{"compound": "Ba3Zn2Ge4", "system": "(110) thin film, about 8 Å thick (on the ordered crystal's own axes), with Hg for the outermost Zn", "method": "r2SCAN", "work function [eV]": 2.84}
{"compound": "NbTe4", "space_group": "C2/c", "system": "Co substituting for Nb, 1 in 6", "method": "N12", "remark": "doubtful: it includes the strain energy of another functional's geometry", "substitution energy [eV]": 2.54}
{"compound": "NbCo2Cu", "space_group": "Fm-3m", "system": "(110) surface, 10.2 Å film", "method": "PBEsol", "work function [eV]": 4.72}
{"compound": "PrCu2Si2", "space_group": "I4/mmm", "system": "(100) surface, 4.0 Å film", "method": "PBEsol", "mean distance to the nearest neighbour [Å]": 2.462, "distance between the film's outermost nuclei [Å]": 2.147, "shortest distance between two atoms [Å]": 2.333}
{"compound": "Pb3S2Se", "space_group": "Cm", "system": "neutral Pb vacancy (site 4 of 6), 36-atom cell, from the pure elements", "method": "HSE06", "remark": "doubtful: it includes the strain energy of another functional's geometry", "formation energy [eV]": 2.26}
{"compound": "LuHOSe", "space_group": "P21/m", "system": "(010) surface plane, 3.9 Å film", "method": "HSE06", "surface energy [J/m²]": 0.47}
{"compound": "Cu2Sb-type manganese aluminum germanide", "method": "PBEsol", "density of states within about 0.4 eV of the Fermi level [states/eV per atom]": 0.564, "spin polarisation near the Fermi level [%]": -40.64, "shear modulus (Hill average) [GPa]": 65.23, "Young's modulus (Hill average) [GPa]": 168.9, "elastic constant C11 [GPa]": 191.8, "elastic constant C12 [GPa]": 126.1}
{"compound": "BeSe8", "space_group": "P1", "system": "middle pair", "method": "HSE06+D3(BJ)", "remark": "doubtful: it includes the strain energy of another functional's geometry", "interaction energy of the pair (negative for attraction) [eV]": -1.318}
{"compound": "ordered Sr0.25Ca0.75Cu", "space_group": "P3m1", "method": "r2SCAN", "lattice constant a [Å]": 4.163, "lattice constant c [Å]": 14.80}
{"compound": "Fe3Sn", "space_group": "P63/mmc", "method": "OFR2", "density of states within about 0.4 eV of the Fermi level [states/eV per atom]": 0.603, "spin polarisation near the Fermi level [%]": -11.38, "largest spin moment on one atom [μB]": 2.346, "lab value": "ordered moment 2.27 μB (single crystal, for Fe, 2 K, SQUID saturation magnetisation per Fe)"}
{"compound": "ordered Na0.5Li0.5MnCl3", "space_group": "R3", "method": "r2SCAN+rVV10", "Poisson's ratio (Hill average)": 0.315, "longitudinal speed of sound in a polycrystal [km/s]": 4.483, "transverse speed of sound in a polycrystal [km/s]": 2.329, "elastic Debye temperature [K]": 279.6}
{"compound": "BaSnS3", "space_group": "Pnma", "system": "(010) surface plane, 5.9 Å film", "method": "PBEsol", "electron affinity [eV]": 3.85}
{"compound": "SnPtSe4", "space_group": "C2/m", "system": "sheet, 1 layer", "method": "r2SCAN+rVV10", "cleavage energy [J/m²]": 0.29}
{"compound": "Hf2TaC2N", "space_group": "P3m1", "system": "(11-20) surface plane, 8.0 Å film", "method": "r2SCAN", "work function [eV]": 3.28}
{"compound": "Hf3MnN", "space_group": "Cmcm", "method": "PET-OMat-S (machine-learned potential)", "lowest optical phonon at the zone centre (negative if imaginary) [cm⁻¹]": 84.11}
{"compound": "CrIr4", "space_group": "I4/m", "system": "(001) surface plane, 3.8 Å film", "method": "r2SCAN", "remark": "doubtful", "surface energy [J/m²]": 2.84}
{"compound": "LaCrAs2", "space_group": "R-3m", "method": "MACE-MPA-0 (machine-learned potential)", "bulk modulus [GPa]": 70}
{"compound": "Ti8Ru3Pd", "space_group": "P4/mmm", "system": "neutral vacant Pd site (Va_{Pd}), 48-atom cell, from the pure elements", "method": "r2SCAN+SOC", "remark": "doubtful: it includes the strain energy of another functional's geometry", "formation energy [eV]": 2.51}
{"compound": "VRuIrGa", "space_group": "F-43m", "system": "(110) surface, 6.4 Å film", "method": "BEEF-vdW", "remark": "doubtful: it includes the strain energy of another functional's geometry", "surface energy [J/m²]": 1.88}
{"compound": "Sr4Mg3Al", "space_group": "P4/mmm", "system": "neutral vacant Mg site (Va_{Mg}) (8-fold site), 32-atom cell", "method": "r2SCAN", "density of states within about 0.4 eV of the Fermi level [states/eV per atom]": 0.737}
{"compound": "Al2S2Se", "space_group": "C2/m", "system": "atomically thin sheet, 4 layers", "method": "r2SCAN+D3(BJ)", "cleavage energy [J/m²]": 0.29}
{"compound": "MgCdZn2Te4", "space_group": "P3m1", "system": "(11-20) surface, 4.4 Å film", "method": "PET-MAD-S 1.6 (machine-learned potential)", "surface energy [J/m²]": 0.26}
{"compound": "Sc3Rh2In3", "space_group": "P-62m", "system": "Ru substituting for Rh, 1 in 6", "method": "r2SCAN+SOC", "density of states within about 0.4 eV of the Fermi level [states/eV per atom]": 0.600}
{"compound": "IOF3 (iodine oxide trifluoride)", "space_group": "P212121", "system": "Sn at the I position (Sn_{I}), 25% Sn", "method": "r2SCANh", "theoretical widest gap near the Fermi level [eV]": 2.371, "theoretical gap between filled and empty levels [eV]": 1.788, "net spin moment of the cell [μB]": 1, "largest spin moment on one atom [μB]": 0.215}
{"compound": "Cu2WO5", "space_group": "C2/m", "system": "S substituting for O (4-fold site), 1 in 20", "method": "HSE12", "theoretical gap between filled and empty levels [eV]": 3.204, "net spin moment of the cell [μB]": 8, "largest spin moment on one atom [μB]": 0.796}
{"compound": "TaMo", "space_group": "P4/nmm", "system": "(100) surface plane, 4.8 Å film", "method": "EAM (force field)", "surface energy [J/m²]": 2.49}
{"compound": "TiSn3NbS10", "space_group": "P3m1", "system": "neutral S vacancy (site 8 of 10), 45-atom cell, from the pure elements", "method": "LDA", "remark": "doubtful: it includes the strain energy of another functional's geometry", "formation energy [eV]": 1.93}
{"compound": "Hf2ZrSnS8", "space_group": "Pm", "method": "TM", "hole mass (harmonic mean over directions) [m_e]": 0.871}
{"compound": "Rb2CuAuCl6", "space_group": "I4/mmm", "system": "(100) surface plane, 3.5 Å film", "method": "r2SCAN+D3(BJ)", "electron affinity [eV]": 5.18}
{"compound": "Ba2Mg2ScBi4", "space_group": "C2/m", "method": "LDA", "density of states within about 0.2 eV of the Fermi level [states/eV per atom]": 0.250}
{"compound": "IrPdGe2", "space_group": "Pmn21", "system": "(100) surface plane, 7.3 Å film", "method": "HSE06", "work function [eV]": 4.66}
{"compound": "Cu3In", "space_group": "I4/mmm", "system": "(100) surface plane, 3.8 Å film", "method": "r2SCAN", "surface energy [J/m²]": 1.22}